DFT (PBEsol) gives cesium germanium chloride (R3m) a bulk elastic modulus of 14 GPa. revPBE gives a two-dimensional (2D) nanosheet of nickel selenide (biaxially strained in plane by +2%) an electronic DOS in a window of about ±0.2 eV centered on the Fermi energy of 1.192 states/eV per atom, an energy difference ΔE with respect to the unstrained lattice of 2.960 meV/atom and a mean in-plane 2D stress (positive = tensile) of 0.772 N/m. r2SCAN meta-GGA predicts that a two-dimensional (2D) nanosheet of zirconium triselenide has an ionization energy of 5.50 eV. DFT (PBEsol) gives holmium oxysulfide (P$\bar{3}$m1) a maximum site-projected spin moment of 3.839 μ_B. Measurements on Ho2O2S (P-3m1) find an ordered moment of 7.9 μB (for Ho, 1.5 K). DFT (PBEsol) predicts that a two-dimensional (2D) nanosheet of ordered MoS$_{1.5}$Se$_{0.5}$ (biaxially strained in plane by +0.5%) (remark: doubtful) has a hole conductivity effective mass (directional harmonic mean) of 0.580 m0. DFT-LDA gives orthorhombic silicon disulfide (under biaxial strain of +2.4% in the (001) plane) an average electron effective mass of 0.88 m0. SevenNet-l3i5 (machine-learned potential) predicts that Pb$_2$SbTaS$_6$ (C2/m) has a lowest ω$_{opt}$(Γ) (< 0 if imaginary) of -61.35 cm⁻¹. DFT-LDA predicts that TiSiC2 (P3m1) (-2% biaxial strain in the (0001) plane) (remark: without LO-TO splitting) has a maximum zone-center phonon frequency (no LO-TO splitting) of 749 cm⁻¹. PET-OMat-S (machine-learned potential) gives Ti$_2$CoMnO$_6$ (R3) a cell volume per atom of 10.8 Å3/atom. DFT (PBEsol) gives ordered GeS$_{0.25}$Se$_{0.75}$ (P4/mmm) a cell volume per atom of 20.9 Å3/atom. DFT (PBEsol) gives copper gallium oxide (R3m) (+0.75% [11$\bar{2}$0] uniaxial strain) a cell volume per atom of 11.9 Å3/atom. Measurements on unstrained CuGaO2 (R-3m) find a volume of 11.32 Å³/atom (diffraction). HSE06@PBE gives cubic perovskite CsCaBr3 (Pm-3m) a calculated band-gap energy of 5.57 eV.